Computed values

crystal & space group & system & functional & remark & result & measured \\
\hline
Ni4TiGeO8 & No. 216 & +2.25% biaxial strain parallel to (111) & HSE03 & - & largest single-site spin moment (m_max) 1.700 Bohr magnetons & - \\
DyBi2O4Cl & No. 123 & - & r2SCAN & - & largest single-site spin moment (m_max) 4.840 Bohr magnetons & - \\
RbCuFeF6 & C2/c & - & r2SCAN & - & largest single-site spin moment (m_max) 4.250 Bohr magnetons & - \\
Eu4Ag3InAs4 & P-6m2 & at 1.5 GPa & RPBE & - & largest single-site spin moment (m_max) 7.138 Bohr magnetons & - \\
BaMnSb2 (barium manganese antimonide) & No. 139 & - & LDA & - & largest single-site spin moment (m_max) 3.709 Bohr magnetons & ordered moment 3.95 μB (for Mn, at 4 K, by neutron diffraction, on a single crystal) \\
VP2O7 & No. 14 & -2.4% biaxial strain parallel to (001) & RPBE & - & largest single-site spin moment (m_max) 1.008 Bohr magnetons & - \\
Li3CrAl2O6 (lithium chromium aluminum oxide) & No. 14 & - & PBE+U & - & largest single-site spin moment (m_max) 2.930 Bohr magnetons & - \\
MnBi2Te4 & R-3m & -1.5% biaxial strain in the (0001) plane & rev-vdW-DF2 & - & largest single-site spin moment (m_max) 4.143 Bohr magnetons; strain-induced change in total energy 3.067 meV atom⁻¹; average in-plane stress (tensile positive) -1.022 GPa & unstrained MnBi2Te4 (R-3m): ordered moment 4.04 μB (for Mn, 10 K, neutron powder diffraction) \\
EuMg2Sb2 & P-3m1 & - & PBE & - & largest single-site spin moment (m_max) 6.622 Bohr magnetons & - \\
FeCoW2O8 & P2 & +2% biaxial strain in the (001) plane & PBE & - & largest single-site spin moment (m_max) 3.703 Bohr magnetons; strain-induced change in total energy 5.543 meV atom⁻¹; average in-plane stress (tensile positive) 4.361 GPa & - \\
Na3FeO4 (sodium iron oxide) & No. 31 & (001) in-plane biaxial strain of +1.6%, no out-of-plane cell relaxation & LDA & - & largest single-site spin moment (m_max) 1.922 Bohr magnetons; strain-induced change in total energy 2.355 meV atom⁻¹; average in-plane stress (tensile positive) 2.044 GPa & - \\
NiGa2O4 (nickel gallium oxide) & No. 160 & ε_[0001] = +2.25%, uniaxial & PBE & - & largest single-site spin moment (m_max) 1.490 Bohr magnetons; strain-induced change in total energy 3.631 meV atom⁻¹; uniaxial stress (tension positive) 5.097 GPa & - \\
FeCrVO6 (iron chromium vanadium oxide) & No. 102 & - & PBE+U & - & largest single-site spin moment (m_max) 4.270 Bohr magnetons & - \\
V2Mo4InO17 (vanadium molybdenum indium oxide) & No. 164 & - & r2SCAN & - & largest single-site spin moment (m_max) 0.680 Bohr magnetons & - \\
La-Gd-Pt-Bi compound La3GdPt4Bi4 & No. 215 & - & r2SCAN & - & largest single-site spin moment (m_max) 6.827 Bohr magnetons & - \\
TiCl3 (titanium chloride) & - & 2D slab & LDA & - & largest single-site spin moment (m_max) 0.817 Bohr magnetons & - \\
CrSeO4 & No. 15 & lattice fixed to that of PdSeO4 & revPBE & - & largest single-site spin moment (m_max) 3.641 Bohr magnetons & - \\
BaMnAsCl & Cm & +1.2% biaxial strain in the (001) plane & LDA & - & largest single-site spin moment (m_max) 3.891 Bohr magnetons & - \\
FeIrP (iron iridium phosphide) & No. 38 & (001) in-plane biaxial strain of -3%, no out-of-plane cell relaxation & PBE & - & largest single-site spin moment (m_max) 2.282 Bohr magnetons; average in-plane stress (tensile positive) -17.54 GPa & - \\
Y-Mn-Sn compound YMn6Sn6 & No. 191 & lattice fixed to that of ZrMn6Sn6 & optB88-vdW & - & largest single-site spin moment (m_max) 2.160 Bohr magnetons & unstrained YMn6Sn6 (P6/mmm): ordered moment 2.25 μB (for Mn, 2 K, neutron diffraction) \\
HfVN2 (hafnium vanadium nitride) & No. 123 & - & HSE06 & doubtful & largest single-site spin moment (m_max) 1.876 Bohr magnetons & - \\
Bi3MnWO9 (bismuth manganese tungsten oxide) & No. 4 & - & r2SCAN & - & largest single-site spin moment (m_max) 3.720 Bohr magnetons & - \\
KGdMo2O8 & P-1 & - & PBE+U & - & largest single-site spin moment (m_max) 6.840 Bohr magnetons & - \\
InCrO3 (indium chromium oxide) & No. 161 & - & r2SCAN & - & largest single-site spin moment (m_max) 2.858 Bohr magnetons & InCrO3 (Pnma): ordered moment 2.5 μB (for Cr, 1.5 K, neutron powder diffraction) \\